formula  space group  system  theory  remark  ionization potential (IP) [eV]  expt.
Sn2SeS3  -  neutral S vacancy in a sheet, 36-atom cell  HSE06@PBE  doubtful  6.09  -
Al2B2As3Sb  Cm  (010) face, 7.4 Å thick layer  PBEsol  -  4.87  -
In3AlGaAs5  Cm  (010) face, 8.4 Å thick layer  PBE  -  4.99  -
ordered MoS1.5Te0.5  Cm  free-standing 2D crystal, layer count 1  LDA  doubtful  6.22  -
CdZnTe2  -  (110) film, about 9 Å thick, with Se for the outermost Te  PBE+D3(BJ)  -  5.43  -
clinosafflorite (CoAs2)  -  (010) face, 5.8 Å thick layer  r2SCAN+rVV10  -  5.10  -
In2GaAlSb4  Cm  (010) face, 4.5 Å thick layer  r2SCAN  -  5.10  -
monoclinic Ga2Se3  -  (010) face, 18.0 Å thick layer  LDA  -  5.56  -
WS2  P63/mmc  free-standing 2D crystal, layer count 1  optB88-vdW  -  5.94  WS2 (R3m): ionisation energy 5.74 eV (film, 1 layer)
ScSbTe3  P2/m  free-standing 2D crystal, layer count 1  PBE+D3(BJ)  -  5.19  -
cubic RuSe2  -  (001) face, 8.9 Å thick layer  PBEsol  -  4.97  -
CsKO  F-43m  (110) surface, 7.0 Å film  LDA  -  2.58  -